| Formula | Symmetry | System | Method | Volume [Å³/atom] | expt. |
|---|---|---|---|---|---|
| Ca₂MgZn₃O₆ | No. 146 | -1% biaxial strain in the (0001) plane | PBE | 13.8 | - |
| Ba₁₀InAl₁₀Bi | No. 25 | +2.4% biaxial strain in the (001) plane | PBEsol | 32.4 | - |
| Zr3TiN2 | Imma | Ima2 order | LDA | 14.6 | - |
| Pb₃SnS₄ | No. 123 | - | PBEsol | 25.2 | - |
| BaAgAs | No. 194 | -1.5% biaxial strain in the (10-10) plane | r²SCAN | 27.2 | unstrained BaAgAs (P63/mmc): volume 27.32 Å³/atom (diffraction) |
| rock-salt silicon carbide | - | - | PBEsol | 8.2 | SiC (24-layer polytype, R3m): volume 10.37 Å³/atom (diffraction) |
| monoclinic indium monoselenide | - | - | LDA | 24.9 | - |
| cesium iodide (CsI) | No. 225 | - | r²SCAN | 59.2 | CsI (Pm-3m): volume 47.62 Å³/atom (diffraction) |
| Pb₂SnGe | No. 115 | - | MACE-MPA-0 (machine-learned potential) | 35.5 | - |
| In₂S₂Se | No. 9 | - | PET-MAD-S 1.6 (machine-learned potential) | 23.4 | - |
| α-Sn | Fd-3m | - | r²SCAN | 35.4 | volume 34.19 Å³/atom (diffraction) |
| zinc oxide (ZnO) | - | - | PBE+D4 | 12.1 | volume 11.90 Å³/atom (293 K, diffraction) |
| TaNb₃Co₈ | No. 115 | -3% biaxial strain in the (001) plane | LDA | 11.6 | - |
| cubic barium stannate | No. 221 | - | PET-OMat-S (machine-learned potential) | 14.7 | volume 13.87 Å³/atom (diffraction) |
| BaCaHf₂O₆ | No. 225 | - | PBE | 14.3 | - |
| NaPdIn | No. 216 | at 1.5 GPa | MACE-MPA-0 (machine-learned potential) | 23.0 | - |